DFT results

Crystal, Symmetry, System, Method, Remark, Result, experiment
IrAuSn4, -, "(101)-oriented slab, ~11 Å thick ({111} of the parent cubic lattice), outermost Sn replaced by In", DFT (LDA), -, E_vac − E_F 4.29 eV, -
LaPd5Al2, I4/mmm, "neutral La vacancy, 32-atom cell, from the pure elements", r²SCAN-L, doubtful: it includes the strain energy of another functional's geometry, defect formation energy 3.73 eV, -
tetragonal CaCo4As2, P4_2/mnm, -, MACE-MPA-0 (machine-learned potential), without LO-TO splitting, maximum zone-center phonon frequency (no LO-TO splitting) 240 1/cm, -
orthorhombic Sc2MnTeO8, Cmmm, -, DFT (r2SCAN), -, calculated largest energy gap near the Fermi level 1.234 eV; calculated occupied-unoccupied gap 1.234 eV, -
orthorhombic CuAsSe2, Pna2_1, "(100) slab, t_film = 3.8 Å", HISS, -, calculated minimum direct energy gap 1.735 eV, -
Be4B, P4/nmm, "(100) surface, 5.0 Å film", hybrid DFT (HSE06), -, DOS near E_F (about ±0.2 eV) 0.181 states/eV per atom, -
NaCl-type neodymium phosphide, -, -, PBEsol+SOC, doubtful, highest spin magnetic moment among all atomic sites 2.803 Bohr magnetons; magnitude of the largest atomic orbital magnetic moment 2.108 Bohr magnetons, "ordered moment = 1.83 μB (for Nd, powder neutron diffraction)"
monoclinic Sn8Te5S3, Cm, -, r²SCAN+rVV10, -, enthalpy of formation -0.35 eV per atom, -
Ce2Pd2Cd, -, "(100)-oriented slab, slab thickness of about 12 Å", LDA (VWN), -, DOS near E_F (about ±0.2 eV) 3.463 states/eV per atom; spin polarization P close to the Fermi level 65.40 %; highest spin magnetic moment among all atomic sites 0.971 Bohr magnetons, -
tetragonal Y2O2BrI, P4mm, "two-dimensional crystal, 1 ML", rVV10, -, energy of cleavage 0.32 J/m^2, -
tetragonal MnRh2Al3, P4/mmm, "(110) slab, t_film = 8.3 Å", DFT (r2SCAN), -, net magnetic moment μ 0.60 μB per atom, -
KSbP2O8, R-3, -, hybrid DFT (HSE06), -, calculated largest energy gap near the Fermi level 5.162 eV; calculated occupied-unoccupied gap 5.162 eV, -